Computed values

| Compound | Symmetry | System | experiment | Theory | Remark | Result |
|---|---|---|---|---|---|---|
| SrEuTi2O6 | I-42m | - | - | HSE06 | - | net magnetization 0.70 μB/atom |
| BaPbZr2O6 | Pmm2 | pressure: 2.5 GPa | - | HSE06@PBE | - | theoretical Eg 4.88 eV |
| RuCu4Al7 | Pmmm | - | - | r2SCAN | - | mean density of states in a window of roughly ±0.4 eV centred on EF 0.358 states/eV per atom |
| GaSe | - | 2D sheet, +1.6% uniaxial strain along the shortest lattice vector | - | PET-MAD-S 1.6+D3(BJ) (machine-learned potential) | - | E_strain 1.761 meV per atom; uniaxial stress (tension positive) 1.133 N/m |
| KTaO3 | Pm-3m | - | shear modulus = 124 GPa, Young's modulus = 316 GPa, C11 = 393.6 GPa, C12 = 103 GPa (cubic, single crystal, 298 K), C44 = 109 GPa (at room temperature) | PBEsol | - | VRH shear modulus G 128.9 GPa; Young's modulus (Voigt–Reuss–Hill average) 319.4 GPa; C11 455.6 GPa; C12 78.07 GPa; C44 99.46 GPa |
| NaAgZnO2 | I4mm | pressure: 7.5 GPa | - | LAK | - | mean density of states in a window of roughly ±0.2 eV centred on EF 0.082 states/eV per atom |
| FePd | Pm-3m | - | - | PBEsol | not the ground state | cell volume per atom 13.5 Å³/atom |
| Na2CO3 | C2/m | biaxially strained by +3% in the (001) plane, cell otherwise fixed | - | r2SCAN | - | E_strain 9.166 meV per atom; average in-plane normal stress (+ tensile, − compressive) 4.018 GPa |
| ordered CdS0.125Te0.875 | Pmmm | - | - | PBEsol | - | formation energy from the elements -0.27 eV per atom |
| WAs2 | P6_222 | - | - | WC | - | theoretical Eg 0.00 eV |
| In3N2As | I-4m2 | - | - | PET-OMAD-S (machine-learned potential) | - | VRH shear modulus G 29.28 GPa; Young's modulus (Voigt–Reuss–Hill average) 79.69 GPa; C11 131.0 GPa; C12 71.34 GPa; C13 83.90 GPa; C33 117.9 GPa |
| Na2PtO2 | Immm | - | - | PBEsol | doubtful | harmonic mean of the directional hole effective masses 2.281 m_e |
| InGa2N3 | I-4m2 | ε_biax = +1% in the (001) plane | - | HSE06@PBE | - | theoretical lowest direct band-gap energy E_dir 1.770 eV |
| ZnSnO2 | P4mm | pressure: 4 GPa | - | PBE+D3(BJ) | - | harmonic mean of the directional hole effective masses 0.484 m_e |
| Sn2Sc2Se5 | Cm | - | - | AM05 | - | harmonic mean of the directional hole effective masses 0.515 m_e |
| Mg3SbH3 | Pm-3m | - | - | PBEsol | - | formation energy from the elements 0.23 eV per atom |
| CsW3Cl9 | P-3 | ε_biax = -1.6% in the (0001) plane | - | PBEsol | - | E_strain 0.812 meV per atom; average in-plane normal stress (+ tensile, − compressive) 0.128 GPa |
| Ta4RuS8 | P-3m1 | biaxially strained by +3% in the (0001) plane, cell otherwise fixed | - | PBE+D3(BJ) | - | theoretical Eg 0.00 eV |
| Sn4Ge7Si | P3m1 | +1.6% biaxial strain in the (0001) plane | - | r²SCAN+rVV10 | - | mean density of states in a window of roughly ±0.4 eV centred on EF 0.105 states/eV per atom |
| SnFeH2 | Cmmm | - | - | PBEsol | doubtful | average nearest-neighbor distance 1.898 Å; unit-cell edge length b 7.276 Å; unit-cell edge length c 3.515 Å |
| MnSb2F8 | P2_1/c | - | - | PBE+U | - | max. atomic spin moment ms 4.680 Bohr magnetons |
| cubic KNbO3 | - | - | - | PBEsol | - | electron band mass 0.38 m_e |
| Co2Fe3 | C2/m | - | - | MACE-MPA-0 (machine-learned potential) | - | formation energy from the elements -0.01 eV per atom |
| WHf2SiO8 | Pm | - | - | PBEsol | - | formation energy from the elements -2.85 eV per atom |
| Sr2HfZrO6 | I4/m | -0.8% biaxial strain in the (001) plane | - | PBEsol | doubtful | harmonic mean of the directional hole effective masses 0.812 m_e |
| ZnIn2PbO6 | P-6m2 | - | - | r2SCAN | - | cell volume per atom 13.2 Å³/atom |
| NaSrTa2O6 | Cmmm | - | - | MACE-MPA-0 (machine-learned potential) | - | VRH shear modulus G 82.67 GPa; Young's modulus (Voigt–Reuss–Hill average) 211.6 GPa; Poisson's ratio νH in the Hill approximation 0.280; speed of sound (longitudinal, polycrystalline) 6.102 km/s; vt (polycrystal) 3.374 km/s; Debye temperature derived from elastic moduli 476.0 K |
| Li2CdSb | Fm-3m | - | - | PET-MAD-S 1.6 (machine-learned potential) | without LO-TO splitting | highest Γ-point phonon frequency 283 cm-1 |
| ordered MoS1.5Se0.5 | Pmm2 | biaxially strained by +3.6% in the (010) plane, cell otherwise fixed | - | HSE06@PBE | - | theoretical lowest direct band-gap energy E_dir 1.401 eV |
| MnTe | Fm-3m | - | MnTe (hexagonal, P63/mmc): density = 6 g/cm³ (298 K) | PBEsol | not the ground state | a-axis length 5.578 Å; volumetric mass density 6.986 g cm⁻³; average nearest-neighbor distance 2.789 Å |
| delafossite LaCuO2 | R-3m | - | - | WC | - | theoretical Eg 2.44 eV |
| cubic Cs3Sb | - | - | Cs3Sb (alloy, Fd-3m): band gap = 1.6 eV (300 K) | GW (G0W0@PBEsol) | - | theoretical lowest direct band-gap energy E_dir 1.960 eV |